Computed values

## GaAlO3 (R3m), +2% biaxial strain in the (0001) plane
TPSS results
directional harmonic mean hole mass ⟨1/mh*⟩⁻¹: 0.711 m₀
E_strained − E_unstrained: 11.13 meV atom⁻¹
mean in-plane stress (negative in compression): 9.155 GPa

## cubic LaAlO3 (Pm-3m), +1.2% biaxial strain in the (111) plane
HSE06@PBE results
theoretical smallest valence-to-conduction band gap at the same k-point: 5.232 eV
experiment: unstrained LaAlO3 (perovskite, R-3c): band gap 5.6 eV

## Al2Pt3Co3 (Fmmm), no spin
DFT (PBE) results
remark: doubtful: it includes the strain energy of another functional's geometry
total energy with respect to the ferromagnetically initialised solution: 105.0 meV per Co atom

## InCuF4 (C2/m)
PBE+D3(BJ) results
V/N: 14.4 A^3/atom

## Co5NbTa2Ti2 (P4/mmm), +3% biaxial strain in the (110) plane, other dimensions held
vdW-DF results
remark: doubtful
E_strained − E_unstrained: 30.86 meV atom⁻¹

## FeYO3 (Pm-3m)
PBE+U results
max. atomic spin moment ms: 4.385 Bohr magnetons

## ordered Sn0.25Ge0.625Si0.125 (I-42m), -2% biaxial strain in the (001) plane
GFN1-xTB (tight binding) results
E_strained − E_unstrained: 5.853 meV atom⁻¹
mean in-plane stress (negative in compression): -1.817 GPa

## PbTiS4 (Cmmm)
DFT (PBEsol) results
mean density of states in a window of roughly ±0.2 eV centred on EF: 0.403 states/eV per atom

## β-SnS, +1.6% uniaxial strain along [001]
PBE0@PBE results
remark: doubtful
theoretical smallest valence-to-conduction band gap at the same k-point: 1.948 eV
experiment: unstrained SnS (alpha-SnS, orthorhombic Pnma): smallest direct gap 1.3 eV (single crystal, 300 K, spectroscopic ellipsometry)

## NbSiC2 (P3m1), +1.5% uniaxial strain along [1-100], other dimensions held
DFT (PBEsol) results
mean NN distance: 1.963 Å
distance from niobium to the closest atom in its first coordination shell: 2.040 Å
longest center-to-vertex distance in the Nb coordination polyhedron: 2.166 Å

## cubic perovskite TiBaO3
r2SCAN0 results
theoretical smallest valence-to-conduction band gap at the same k-point: 4.270 eV
experiment: band gap 3.41 eV (thermal gap from high-temperature equilibrium conductivity (above 600 C), conductivity minimum vs PO2)

## Sr2CdSn3O9 (P4/mmm), at 4.5 GPa
DFT (PBE) results
V/N: 13.5 A^3/atom

## Zn3Mg3SSe5 (Cm)
DFT-LDA results
V/N: 23.4 A^3/atom

## Sn2AuRh (P-3m1)
DFT (PBE) results
bulk modulus B0: 103 GPa

## TiO2 (P42/nmc)
vdW-DF-cx+U results
theoretical smallest valence-to-conduction band gap at the same k-point: 3.136 eV
experiment: TiO2 (anatase, I41/amd): smallest direct gap 3.5 eV

## fluorite-type NiSi2, -3% uniaxial strain along [001], other dimensions held
DFT (PBEsol) results
mean NN distance: 2.310 Å
distance from silicon to the closest atom in its first coordination shell: 2.310 Å
longest center-to-vertex distance in the Si coordination polyhedron: 2.310 Å

## cubic Cs3Sb (Fm-3m), -3% uniaxial strain along [110]
r2SCAN meta-GGA results
V/N: 48.8 A^3/atom

## SnWO5 (Pm)
SevenNet-l3i5 (machine-learned potential) results
min. optical phonon freq. at Γ (imag. as negative): -41.96 cm-1

## ordered Hf0.5Zr0.5Se1.5Te0.5, sheet
RPBE results
remark: doubtful
electron work function: 4.78 eV

## ordered Mg0.125Zn0.875S0.75Se0.25 (P3m1), -3% biaxial strain in the (0001) plane
DFT (PBEsol) results
directional harmonic mean hole mass ⟨1/mh*⟩⁻¹: 0.383 m₀
E_strained − E_unstrained: 17.49 meV atom⁻¹
mean in-plane stress (negative in compression): -4.604 GPa

## ZrWS3Se (P3m1), at 4 GPa
rev-vdW-DF2 results
volume change: -7.569 %

## 2H-GaP, +2.4% uniaxial strain along [11-20]
r2SCAN meta-GGA results
static dielectric constant κ: 11.3
experiment: unstrained GaP (cubic, F-43m): static permittivity 11.1

## Ni3Fe2Mn (Pmmm), -3.6% biaxial strain in the (100) plane
PET-OMat-S (machine-learned potential) results
V/N: 10.5 A^3/atom

## CoMn4B2Si (I4/mcm)
DFT (PBE) results
unit-cell edge length a: 5.567 Å
lattice constant c: 10.39 Å